formula & symmetry & system & theory & remark & result & measured \\
\hline
MoNbS2Se2 & P3m1 & neutral interstitial O, -0.8% biaxial strain in the (0001) plane, 24-atom supercell & PBE+D3(BJ) & - & largest shift of a host atom 0.528 Å & - \\
WSSe & R3m & 2D sheet, 2L & rSCAN & doubtful & electron affinity 3.4 eV & - \\
fluorite-type lutetium dihydride & Fm-3m & (111) face, 8.7 Å thin film & PET-OMat-S (machine-learned potential) & - & surface energy 0.9 J/m2 & - \\
face-centered cubic nickel & - & - & PW91 & - & volume 11 Å³/atom & volume = 10.94 Å³/atom (293 K, diffraction) \\